Calculations on beta-tungsten monocarbide with PBE yield a DOS within ~0.2 eV of E_F of 0.540 states/eV per atom, a Hill-averaged shear modulus G_H of 167.1 GPa, an elastic tensor component C12 of 181.6 GPa, an elastic tensor component C44 of 117.1 GPa, a Poisson's ratio (Hill) of 0.302 and a longitudinal sound velocity v_l (polycrystalline) of 6.181 km s⁻¹. Experiment gives WC (P-6m2) a shear modulus of 270 GPa (298 K) and a longitudinal speed of sound of 7.04 km/s (ceramic, hot-pressed, 2.8 wt% W2C, about 1% porosity). Experiment gives WC (hexagonal, P-6m2) a Poisson's ratio of 0.22.
Calculations on MgZn3S4 (P3m1) (+0.75% biaxial strain in the (0001) plane) with HSE06 yield a theoretical electronic band gap of 3.56 eV. In the lab, Zn0.75Mg0.25S (alloy, P63mc) shows a band gap of 3.95 eV (film, 300 K, optical transmission).
With SevenNet-l3i5+D3(BJ) (machine-learned potential), we obtain for MgZn₅O₆ (R3) (4 GPa) a volume of 11.8 Å³ per atom.
With GW (G₀W₀@PBEsol), we obtain for ScGaAl₂N₄ (Pm) a theoretical electronic band gap of 4.26 eV.
With r2SCAN, we obtain for CaZr4O8 (R-3m) (remark: doubtful: it includes the strain energy of another functional's geometry) an E_form of -3.32 eV per atom.
With HSE06@PBE, we obtain for InGaAlP₃ (Imm2) a theoretical direct band gap of 2.268 eV.
With PBEsol, we obtain for perovskite KMgF3 (Pm-3m) (+3% uniaxial strain along [110], other dimensions held) a static dielectric constant of 7.4. Measurements on unstrained KMgF3 (Pm-3m) find a static permittivity of 5.39 (single crystal, infrared reflectivity at room temperature).
With HSE06, we obtain for an atomically thin sheet of diantimony triselenide (Sb₂Se₃) an electron affinity (EA) of 4.88 eV.
Calculations on Hf₃Ti₃PtAl₂ (Amm2) with MACE-MPA-0 (machine-learned potential) yield a volume of 18.6 Å³ per atom.
With PBE+D3(BJ), we obtain for SnSiO4 (C2221) (remark: doubtful: it includes the strain energy of another functional's geometry) an E_form of -2.08 eV per atom.
Calculations on an atomically thin sheet of Hf₂Sn₂TeS₃Se₄ with r2SCAN yield an electron affinity (EA) of 5.85 eV.
With PBE, we obtain for GST-124 (GeSb₂Te₄) (I-4m2) (1 GPa) a volume of 31.4 Å³ per atom.
With PBE+U, we obtain for GdY₃V₄O₁₆ (C222) a theoretical E_g sampled on the k-grid (possibly larger than the full-zone gap, set to 0 when less than 0.1 eV) of 2.98 eV.
With PBEsol, we obtain for K2NiF4-type distrontium stannate (I4/mmm) ((100) plane strained biaxially by -1.2%) an effective mass of electrons of 0.36 mₑ.
Calculations on rock-salt titanium(III) nitride ((110) plane strained biaxially by +1%) with PBE yield a theoretical electronic band gap of 0.00 eV. Experimentally, unstrained TiN (rock-salt (B1), Fm-3m) has a band gap of 0 eV (a metal, no gap).
Calculations on MgZnO₂ (Cm) ((100) plane strained biaxially by -1%) with PBEsol yield an effective mass of electrons of 0.27 mₑ.
With r²SCAN+D3(BJ), we obtain for selenium disulphide (SeS₂) (C2) (4 GPa) a volume of 21.2 Å³ per atom.
With PBEsol, we obtain for Sc₂GeSi (Amm2) a DOS within ~0.2 eV of E_F of 0.502 states/eV per atom and an average Fermi velocity of 4.443 10⁵ m/s.
With HSE03, we obtain for an atomically thin sheet of Mn₂AsPS₆ (remark: doubtful) an electron affinity (EA) of 4.31 eV.
Calculations on W₃Mo₅N₈ (P3m1) (4 GPa) with r2SCAN yield a DOS within ~0.4 eV of E_F of 0.346 states/eV per atom.
With PBE, we obtain for Al₂NP (P3m1) ((0001) plane strained biaxially by -2.4%) a volume of 14.9 Å³ per atom.
With r2SCAN, we obtain for CuAlTi₂O₆ (R3) ((0001) plane strained biaxially by -0.75%) (remark: doubtful: two programs disagree under PBEsol) a harmonic mean of the directional hole effective masses of 4.349 mₑ.
Calculations on KMoS₂ (P-1) (under uniaxial strain of +2% in the [100] direction, other dimensions fixed) with SevenNet-l3i5 (machine-learned potential) (remark: doubtful) yield a strain energy of 2.868 meV atom⁻¹ and a uniaxial stress σ (positive in tension) of 2.250 GPa.
With PET-OMAD-S (machine-learned potential), we obtain for ZrSi₅N₈ (F-43m) an E_form of -1.08 eV per atom.